DFT results

AgNi2AsO6 (R3), spins ferromagnetic | PBEsol | net magnetic moment μ 0.20 μB/atom
SrFeBi2O6 (R3), spins parallel | AM05 | net magnetic moment μ 0.40 μB/atom
rocksaline MgMoN2, +3% biaxial strain in the (0001) plane, other dimensions held | CHGNet 0.3.0+D3(BJ) (machine-learned potential) | total energy per atom referenced to zero strain 28.61 meV/atom | mean in-plane normal stress in the tension-positive convention 14.44 GPa
TaMo2Pt2Al4 (C222), at 4 GPa | optPBE-vdW | N(E) within ~0.2 eV of EF 0.778 states/eV per atom
NbW7 (P4/mmm), at 8 GPa | HISS+SOC | atomic volume 15.6 A^3/atom
Y3ZnGa2 (I4/mmm), I4/mmm order with 56% unlike pairs | LDA | N(E) within ~0.4 eV of EF 0.617 states/eV per atom
perovskite FeTiO3 | PET-OMat-S (machine-learned potential) (remark: not the ground state) | atomic volume 10.4 A^3/atom [experimental value: FeTiO3 (R-3): volume 10.53 Å³/atom (diffraction)]
TiCrIrZn (F-43m), spins parallel | LDA | atomic volume 13.3 A^3/atom
Ag4SnSb (P4mm) | r2SCAN | atomic volume 20.7 A^3/atom
Mg6MnAs2 (P-62m) | HSE06 | calculated electronic band gap 0.00 eV
Co3Ni4Pt (P2/m) | GAM (remark: doubtful: it includes the strain energy of another functional's geometry) | formation energy per atom -0.01 eV/atom
Sc2VAsO8 (I-4) | HSE06 | calculated electronic band gap 4.12 eV